Compound	Space group	System	Functional	Result	experimental value
Cu2Ir	I4/mmm	-	MACE-MPA-0 (machine-learned potential)	C44 98.54 GPa; Poisson's ratio (Hill) 0.363; longitudinal wave speed cL in a polycrystal 4.219 km s⁻¹; polycrystalline transverse sound velocity 1.958 km s⁻¹; ΘD (elastic) 279.6 K	-
Ni	-	-	PBEsol	C44 145.8 GPa; largest on-site spin moment 0.644 μ_B; polycrystalline transverse sound velocity 3.332 km s⁻¹; ΘD (elastic) 507.9 K	C44 124 GPa (298 K), ordered moment 0.6 μB (for Ni, reduced to saturation at 0 K), transverse speed of sound 3000 m/s (298 K), Debye temperature 375 K (coarse-grained)
LaEuRu4Al6	P6/mmm	-	MACE-MPA-0 (machine-learned potential)	C44 69.48 GPa	-
GaAlP2	P3m1	-	GFN1-xTB (tight binding)	C44 31.13 GPa	-
C2N4Nb3Ti3	P3m1	-	MACE-MPA-0 (machine-learned potential)	C44 175.8 GPa; Poisson's ratio (Hill) 0.287; longitudinal wave speed cL in a polycrystal 8.309 km s⁻¹; polycrystalline transverse sound velocity 4.544 km s⁻¹; ΘD (elastic) 691.5 K	-
rock-salt NbC	Fm-3m	-	r2SCAN+SOC	C44 175.8 GPa	C44 150 GPa (rock salt, single crystal)
NbSnC2	R3m	-	PET-OMAD-S (machine-learned potential)	C44 26.63 GPa; Poisson's ratio (Hill) 0.362; longitudinal wave speed cL in a polycrystal 5.825 km s⁻¹; polycrystalline transverse sound velocity 2.710 km s⁻¹; ΘD (elastic) 368.5 K	-
Ge5N8Si	R-3m	-	PET-OMAD-S+D3(BJ) (machine-learned potential)	C44 167.3 GPa; Poisson's ratio (Hill) 0.199; Vickers hardness (empirical model) 29.08 GPa; longitudinal wave speed cL in a polycrystal 9.025 km s⁻¹; polycrystalline transverse sound velocity 5.531 km s⁻¹; ΘD (elastic) 858.8 K	-
BaBiIn	P6_3/mmc	-	MACE-MPA-0 (machine-learned potential)	C44 11.17 GPa; Poisson's ratio (Hill) 0.435	-
CHfN2Ti2	P-3m1	-	PET-OMat-S (machine-learned potential)	C44 172.2 GPa; Poisson's ratio (Hill) 0.227; longitudinal wave speed cL in a polycrystal 7.542 km s⁻¹; polycrystalline transverse sound velocity 4.481 km s⁻¹; ΘD (elastic) 672.6 K	-
C2GeSi	P6_3mc	on the lattice of SnSiC2	PET-MAD-S 1.6 (machine-learned potential)	C44 122.3 GPa	-
Ga4TeSe2S	P3m1	-	PET-MAD-S 1.6+D3(BJ) (machine-learned potential)	C44 9.89 GPa	-
NaCl-type ScSe	-	-	PBEsol	C44 23.45 GPa	-
MoO6W	P4/mmm	-	PET-OMat-S (machine-learned potential)	C44 67.51 GPa; Poisson's ratio (Hill) 0.252; longitudinal wave speed cL in a polycrystal 8.171 km s⁻¹; polycrystalline transverse sound velocity 4.703 km s⁻¹; ΘD (elastic) 643.3 K	-
Mg3Na2Te4	P-43m	-	LDA	C44 7.99 GPa	-
Th2InH4	I4/mcm	on the lattice of Th2AlH4	MACE-MPA-0 (machine-learned potential)	C44 62.82 GPa; Poisson's ratio (Hill) 0.283; longitudinal wave speed cL in a polycrystal 4.459 km s⁻¹; polycrystalline transverse sound velocity 2.452 km s⁻¹; ΘD (elastic) 341.5 K	-